DFT results

[HSE06] tetragonal ordered Mg0.5Zn0.5Ag (P4/mmm): electronic DOS in a window of about ±0.4 eV centered on the Fermi energy = 0.239 states/eV per atom
[PBEsol] orthorhombic palladium platinum germanide (PdPt5Ge3) (Amm2): transverse wave speed c_T in a polycrystalline solid = 1.611 km s⁻¹, θ_D from elastic constants = 219.7 K
[r2SCAN+D3(BJ)] trigonal Hf2TaSe4Te2 (P3m1), phosphorus substitutional on tellurium (P(Te)) (next to 3 Hf), 1 in 8: a-axis lattice constant = 3.713 angstrom, lattice parameter c = 19.23 angstrom, average of the 3 shortest interatomic distances from the doping site = 2.525 angstrom, volumetric strain based on volume per atom = -1.325 %
[HSE06] (010)-oriented monoclinic Sc3AsTe3 surface (P21/m), 3.9 Å film: computed minimum direct energy gap = 1.694 eV
[HSE06+D3] monoclinic calcium cadmium iodide (Ca2CdI6) (C2/m), 2D slab, 2 layers: computed minimum direct energy gap = 3.759 eV
[HLE17] monoclinic CrF5 (chromium(V) fluoride) (C2/c): highest spin moment of any atom = 1.191 μ_B
[optB88-vdW] cubic Ca6SnSiNF (F-43m) (remark: doubtful: it includes the strain energy of another functional's geometry): energy relative to the composition-weighted average of Ca6Sn2NF and Ca6Si2NF in their Fm-3m forms = 6.649 meV/atom
[PBEsol] LaBiFe2O6 (R32): electronic DOS in a window of about ±0.4 eV centered on the Fermi energy = 0.590 states/eV per atom, spin polarization near E_F = -62.23 %, highest spin moment of any atom = 2.659 μ_B
[SG4] monoclinic NiSn6Bi intermetallic (C2/m), (110)-oriented surface, 3.4 Å film (remark: doubtful: it includes the strain energy of another functional's geometry): γ_surf = 0.65 J/m^2
[HSEsol] Li4ZnN2 (R-3m), (11-20) surface, 9.0 Å film: ionization potential (IP) = 4.52 eV
[r2SCAN+rVV10] rhombohedral Sr2NH (strontium nitride hydride) (R-3m): mean atomic volume = 19.5 A^3/atom
[HSE12s] monoclinic Sr3Pd2Sn3 intermetallic (C2/m), (010)-oriented surface, 11.7 Å film (remark: doubtful: it includes the strain energy of another functional's geometry): γ_surf = 1.04 J/m^2
[HSE06] IrB2 (Pmmn), (100) surface, 7.8 Å film: electronic DOS in a window of about ±0.2 eV centered on the Fermi energy = 0.144 states/eV per atom
[r2SCAN+rVV10] 3R-ScCuO2, iron substitutional on copper (Fe(Cu)), 1 in 7: total spin magnetic moment of the cell = 3 μ_B, highest spin moment of any atom = 2.811 μ_B
[r²SCAN] TiWNi2Si2 (P21/m), (010) surface, 9.0 Å film: γ_surf = 2.73 J/m^2
[r²SCAN] (010)-oriented monoclinic InGa3P2As2 surface (Cm), 10.0 Å film: electron affinity χ = 4.12 eV
[r²SCAN] triclinic SnSi6CGe6 (P1), neutral vacant germanium site (Va(Ge)) (site 2 of 6), 28-atom cell: mean outward relaxation of the nearest neighbours around the defect = -0.094 angstrom, maximum atomic displacement in the host lattice = 0.580 angstrom
[r2SCAN+rVV10] monazite-type lanthanum orthovanadate, hafnium substitutional on vanadium (Hf(V)), 1 in 4: total spin magnetic moment of the cell = 1 μ_B, highest spin moment of any atom = 0.662 μ_B
[optB88-vdW] monoclinic TaW3S2Se6 (Pm): electronic DOS in a window of about ±0.4 eV centered on the Fermi energy = 0.271 states/eV per atom
[HISS+SOC] monoclinic strontium lanthanum copper selenide (SrLaCuSe3) (P21/m), (010)-oriented surface, 10.3 Å film: ionization potential (IP) = 5.81 eV
[r²SCAN] tetragonal zirconium nickel silicide (ZrNi5Si) (P4/mmm), neutral interstitial silicon (Si(i)), 28-atom cell: electronic DOS in a window of about ±0.4 eV centered on the Fermi energy = 0.435 states/eV per atom
[rMS-RPBEl] tetragonal Y2Zn2Al intermetallic (P4/mbm): electronic DOS in a window of about ±0.2 eV centered on the Fermi energy = 0.848 states/eV per atom
[BEEF-vdW] MoPt5 (P-62m), (10-10) surface, 16.6 Å film: electronic DOS in a window of about ±0.2 eV centered on the Fermi energy = 1.152 states/eV per atom
[HSE06] monoclinic Ge5Si (P21/m): computed bandgap energy = 0.84 eV
[r²SCAN] Ta2Nb3C2N3 (P3m1), neutral N vacancy (site 2 of 3), 40-atom cell, from the pure elements: defect formation enthalpy ΔH_f = 3.98 eV
[PBEsol] tetragonal LiF (lithium fluoride) (I4/mmm), neutral vacant fluorine site (Va(F)), under -1.6% of biaxial strain in the (001) plane, 32-atom cell: mean outward relaxation of the nearest neighbours around the defect = 0.029 angstrom, maximum atomic displacement in the host lattice = 0.042 angstrom
[PBEsol] tetragonal ordered RhGa0.25Al0.75 (P4/mmm), gold substitutional on rhodium (Au(Rh)), 1 in 16: electronic DOS in a window of about ±0.4 eV centered on the Fermi energy = 0.450 states/eV per atom
[PBEsol] tetragonal Mg2AuSn intermetallic (P4/mmm), (110)-oriented surface, 6.9 Å film: γ_surf = 0.79 J/m^2
[HSE06] monoclinic manganese tin sulfide (MnSnS4) (P2/m), 2D slab, 1 layer: computed bandgap energy = 0.87 eV
[PBEsol] orthorhombic calcium magnesium copper selenide (CaMg3CuSe5) (Imm2): electronic DOS in a window of about ±0.4 eV centered on the Fermi energy = 0.365 states/eV per atom
[r²SCAN] anti-Ruddlesden–Popper Ca4As2O (I4/mmm): a-axis lattice constant = 4.547 angstrom, lattice parameter c = 15.41 angstrom, density = 3.401 g/cm3, average nearest-neighbor distance ⟨d_NN⟩ = 2.572 angstrom, average distance from As to its 9 nearest neighbors = 3.155 angstrom; vs experimental value: a = 4.537 Å
[r²SCAN] InGa3Se3S, neutral vacant selenium site (Va(Se)) (next to 1 Ga and 2 In) in a sheet, 32-atom cell (remark: doubtful): electron affinity χ = 4.23 eV